First-principles data

With HSE, we obtain for ZnHfN2 in I41/amd a calculated direct band gap of 2.888 eV. With HSE, we obtain for tetragonal Zn2CdMgS4 in No. 121 (keeping the MgCdZn2Se4 lattice) a calculated direct band gap of 2.620 eV. Calculations on monoclinic AlCsS2 in No. 15 (under uniaxial strain of +0.8% in the [010] direction) with sX-LDA yield a calculated direct band gap of 3.834 eV. With HSE, we obtain for tetragonal ZnHgTe2 in No. 122 a calculated direct band gap of 0.953 eV. Calculations on orthorhombic sodium tin bromide in No. 36 (biaxially strained by +1.5% in the (010) plane, cell otherwise fixed) with HSE yield a calculated direct band gap of 3.202 eV. With HSE, we obtain for rhombohedral Ga3InP3Sb in No. 160 (+0.5% equibiaxial strain in (0001)) a calculated direct band gap of 0.369 eV, an E(ε) − E(0) of 0.579 meV/atom and a direction-averaged in-plane stress σip (positive for tension) of 0.781 GPa. Calculations on tetragonal PtBa2Se in No. 123 with DD-RSH-CAM yield a calculated direct band gap of 1.800 eV. Calculations on BN in Fmm2 (+6.75% shear strain between [001] and [100]) with B3LYP yield a calculated direct band gap of 6.293 eV. In experiments on BN (hexagonal (h-BN), P63/mmc), the smallest direct gap is 6.4 eV (film, 300 K, photocurrent spectroscopy). Calculations on Fr2TlInI6 in Fm-3m with r²SCAN yield a calculated direct band gap of 1.835 eV. With HSE, we obtain for tetragonal SrNa2SbF in No. 123 (keeping the Na2SrBiF lattice) a calculated direct band gap of 1.635 eV. Calculations on ferroelectric LiTaO3 in R3c with optB88-vdW yield a calculated direct band gap of 4.007 eV. In the lab, LiTaO3 (R3c) shows a smallest direct gap of 4.9 eV (298 K). Calculations on Ga2Sc3N5 in C2/m with GGA-PBEsol yield a calculated direct band gap of 1.324 eV. With HSE, we obtain for orthorhombic antimony pentoxide in No. 43 (-1% equibiaxial strain in (001)) a calculated direct band gap of 2.960 eV. Calculations on triclinic Hg4Pb2Se3S3 in No. 1 (biaxially strained by +3% in the (001) plane, cell otherwise fixed) with GGA-PBEsol yield a calculated direct band gap of 1.267 eV. With r2SCAN+D4, we obtain for monoclinic PoTeSe4 in No. 10 a calculated direct band gap of 0.408 eV. With HSE, we obtain for orthorhombic ZnMgTe2 in No. 26 (biaxially strained by +2.4% in the (100) plane, cell otherwise fixed) a calculated direct band gap of 2.288 eV. Calculations on Mg7ZnO8 in Cmmm with EV93 yield a calculated direct band gap of 4.442 eV. Calculations on rhombohedral InSc3Zn2O8 in No. 166 with sX-LDA yield a calculated direct band gap of 4.690 eV. With PBEsol+D3, we obtain for tetragonal Al2PAs in No. 115 (-3% equibiaxial strain in (110)) a calculated direct band gap of 1.039 eV. Calculations on CdZn3S4 in R3m with HSE yield a calculated direct band gap of 2.689 eV. In experiments on Cd0.25Zn0.75S (alloy, P63mc), the band gap is 3.2 eV (film, optical absorption). With HSE, we obtain for trigonal Al2BaGe2O8 in No. 147 a calculated direct band gap of 6.046 eV. Calculations on tetragonal HfRb2BrI5 in No. 107 (keeping the Cs2HfBrI5 lattice) with DD-r2SCANH+SOC yield a calculated direct band gap of 4.018 eV. With WC, we obtain for rhombohedral Ga2Sc2YN5 in No. 166 a calculated direct band gap of 1.494 eV. Calculations on trigonal Sc2O2Te in No. 164 with TASK (remark: doubtful: the gap is so narrow that the bands may be crossed or inverted) yield a calculated direct band gap of 1.373 eV. Calculations on monoclinic SnCd2Cs2Te4 in No. 12 with HSE yield a calculated direct band gap of 1.823 eV. Calculations on rhombohedral YRb3Cl6 in No. 148 with HISS yield a calculated direct band gap of 7.270 eV, a Voigt–Reuss–Hill shear modulus of 5.62 GPa, an E_VRH of 14.90 GPa, a second-order elastic constant C11 of 26.02 GPa, a second-order elastic constant C12 of 13.59 GPa and a second-order elastic constant C13 of 9.04 GPa. With WC, we obtain for trigonal ThNa2As2 in No. 164 (-1.2% equibiaxial strain in (11-20)) a calculated direct band gap of 1.485 eV. With HSE, we obtain for tetragonal Ga4CN2O in No. 121 (keeping the Al4CN2O lattice) a calculated direct band gap of 3.389 eV. With r²SCAN, we obtain for γ-silicon nitride in No. 227 (under uniaxial strain of +4.5% in the [111] direction) a calculated direct band gap of 3.539 eV. When unstrained Si3N4 (Fd-3m) is measured, the band gap is 4.85 eV (powder, soft X-ray emission and absorption). Calculations on tetragonal ZrGa2ZnN4 in No. 82 with evGW@r2SCAN yield a calculated direct band gap of 4.351 eV. With HSE06+D3(BJ), we obtain for α-Bi2SeO5 (-1.6% equibiaxial strain in (100)) a calculated direct band gap of 4.081 eV. With HSE, we obtain for monoclinic AlScSi2O7 in No. 5 (keeping the LuAlSi2O7 lattice) a calculated direct band gap of 6.338 eV.